First-principles data

PET-OMat-S (machine-learned potential) run on ordered MgS0.8Se0.2 (C2/m, no. 12) finished: softest optical mode frequency at q = 0 (negative if unstable) = 106.0 cm-1
PBEsol+D3(BJ) run on SnCd4SeTe4 (R3m, no. 160) finished: average electron effective mass = 0.27 mₑ
DFT-PBEsol run on ScYAl2N4 (P2/m, no. 10) (remark: doubtful) finished: static relative permittivity = 37.3
DFT (LDA) run on ordered In0.5Al0.5Te (Cm, no. 8) finished: average volume per atom = 28.5 Å3/atom
DFT-PBEsol run on fluorite-type cobalt disilicide, -3% uniaxial strain parallel to [111] finished: average volume per atom = 12.3 Å3/atom; vs expt.: unstrained CoSi2 (Fm-3m): volume = 12.87 Å³/atom (diffraction)
AM05+U run on ordered FrMnBr0.5Cl2.5 (Amm2, no. 38), +2.4% uniaxial strain parallel to [100] (remark: not the ground state) finished: largest local magnetic moment (spin contribution) = 4.616 μB
DFT-PBEsol run on ordered Rb0.8K0.2H (R-3m, no. 166), (0001) in-plane biaxial strain of -2% (remark: without LO-TO splitting) finished: ω_max(Γ) = 763 cm-1
MS1 run on yttrium pyrogermanate (Y2Ge2O7) (C2/m, no. 12) finished: computed E_gap = 4.63 eV
DFT-r2SCAN run on ordered NaBeAs0.25P0.75 (Imm2, no. 44) finished: mean interatomic distance between arsenic and its 3 nearest neighbouring atoms = 2.176 Å
DFT-PBEsol run on Zr2PtH2 (I4/mmm) finished: density of states within about 0.2 eV of the Fermi energy = 0.679 states/eV per atom, isotropic shear modulus μ (Hill approximation) = 36.83 GPa, Young's modulus (Voigt–Reuss–Hill average) = 102.6 GPa, C11 = 191.6 GPa, C12 = 122.0 GPa, C13 = 148.0 GPa
DFT-HSE06 run on Ti2TaSi2 (P4/mbm, no. 127) (remark: without LO-TO splitting) finished: ω_max(Γ) = 468 cm-1
DFT-HSE06 run on ordered BeSn0.5Si0.5As2 (I-4, no. 82), (110) in-plane biaxial strain of -1.6% finished: computed E_gap = 1.20 eV
DFT-r2SCAN run on TiMo2AlC2 MAX phase finished: E_f = -0.56 eV per atom
MACE-MPA-0 (machine-learned potential) run on Cu2GaZn3 (P-4m2, no. 115) finished: compression modulus = 71 GPa
SCAN run on B1 magnesium selenide finished: average volume per atom = 20.3 Å3/atom
N12 run on NaCaBN2 (I-4m2) finished: average electron effective mass = 0.54 mₑ